DFT results

trigonal ZnMgSe2 (No. 156) ((0001) biaxial strain, ε = -1%) was studied in DFT (PBEsol), where its aggregate shear-wave velocity V_S equals 2.095 km/s and its θ_D from elastic constants equals 243.6 K.

tetragonal PbSnTe2 (No. 123) was studied in PET-OMAD-S (machine-learned potential), where its G_H equals 21.05 GPa, its Young's modulus (Voigt–Reuss–Hill average) equals 54.29 GPa, its maximum phonon frequency at Γ (simulation cell) equals 83.15 cm-1, its ΔH_mix relative to PbTe (Fm-3m) and SnTe (Fm-3m) equals 4.932 meV per atom, its VRH Poisson's ratio equals 0.289 and its polycrystalline longitudinal elastic wave velocity v_l equals 3.084 km/s.

Within DFT (PBEsol), hexagonal LiLaSi (No. 194) is found to have a lowest zone-center optical phonon frequency (negative if imaginary) of -95.76 cm-1.

Within PET-OMAD-S (machine-learned potential), MgCdTe2 (P3m1) is found to have a cell volume per atom of 33.8 A^3/atom.

tetragonal NbZrC2 (No. 129) (superlattice with 2/2 periodicity) was studied in PBE+SOC, where its calculated energy gap equals 0.00 eV.

frankdicksonite (barium fluoride) ((111) biaxial strain, ε = -1%) was studied in PET-OMat-S (machine-learned potential), where its strain energy E_s equals 1.183 meV per atom and its ⟨σ_∥⟩ (tension positive) equals -0.948 GPa.

Within DFT (PBEsol), tetragonal Al2AsSb (No. 115) ((001) biaxial strain, ε = +2%) is found to have a C33 of 80.19 GPa, a C44 of 42.80 GPa, a strain energy E_s of 5.707 meV per atom, a ⟨σ_∥⟩ (tension positive) of 1.733 GPa, a VRH Poisson's ratio of 0.256 and a polycrystalline longitudinal elastic wave velocity v_l of 5.050 km/s.

Within revPBE, orthorhombic AuLa (No. 63) is found to have a density of states within about 0.2 eV of the Fermi energy of 0.713 states/eV per atom and an average electron speed at the Fermi level of 4.296 10⁵ m/s.

zincblende cadmium sulfide ((111) biaxial strain, ε = -1.5%) was studied in DFT (PBEsol), where its reciprocal of the direction-averaged inverse hole effective mass equals 0.272 mₑ, its G_H equals 16.79 GPa, its Young's modulus (Voigt–Reuss–Hill average) equals 46.42 GPa, its strain energy E_s equals 3.519 meV per atom and its ⟨σ_∥⟩ (tension positive) equals -1.474 GPa. Experiment gives unstrained CdS (P63mc) a hole mass of 0.8 m_e (300 K), a shear modulus of 15 GPa and a Young's modulus of 45 GPa.

calcite CaCO3 (R-3c) (+1.5% uniaxial strain along [0001]) was studied in r2SCAN meta-GGA, where its reciprocal of the direction-averaged inverse hole effective mass equals 2.631 mₑ.

Within PET-OMAD-S (machine-learned potential), anatase-type zirconia (No. 141) is found to have a lowest zone-center optical phonon frequency (negative if imaginary) of 119.7 cm-1.

Within DFT (PBEsol), trigonal Al3Pt2 (No. 164) (+1% [0001] uniaxial strain) is found to have a density of states within about 0.2 eV of the Fermi energy of 0.171 states/eV per atom, an intraband plasma frequency ω_p (isotropic average) of 5.402 eV, an ab-plane unscreened plasma frequency of 5.870 eV, a c-axis Drude plasma frequency of 4.315 eV, a ρ × λ (directional average) of 17.35 10⁻¹⁶ Ω m² and a basal-plane resistivity scaling figure of merit (ρ_0λ) of 14.67 10⁻¹⁶ Ω m².

Within SevenNet-0 (machine-learned potential), trigonal PdAuInGe (No. 156) (remark: doubtful: it relaxed to a cell whose proportions differ from the given one's by over 8%) is found to have a cell volume per atom of 20.3 A^3/atom.

Within DFT (PBEsol), orthorhombic AlCuPt (No. 44) (lattice fixed to that of NiCuAl) is found to have a density of states within about 0.2 eV of the Fermi energy of 0.247 states/eV per atom and an average electron speed at the Fermi level of 9.481 10⁵ m/s.

delafossite CuLaO2 was studied in DFT (PBEsol), where its G_H equals 26.92 GPa, its Young's modulus (Voigt–Reuss–Hill average) equals 74.66 GPa, its C11 equals 165.4 GPa, its C12 equals 71.56 GPa and its C13 equals 79.56 GPa.

InGaN2 (R-3m) (+3% uniaxial strain along [0001]) was studied in optB88-vdW, where its calculated energy gap equals 0.25 eV. Experimentally, In0.5Ga0.5N (alloy, wurtzite, P63mc) has a band gap of 1.75 eV (film, 295 K, optical absorption).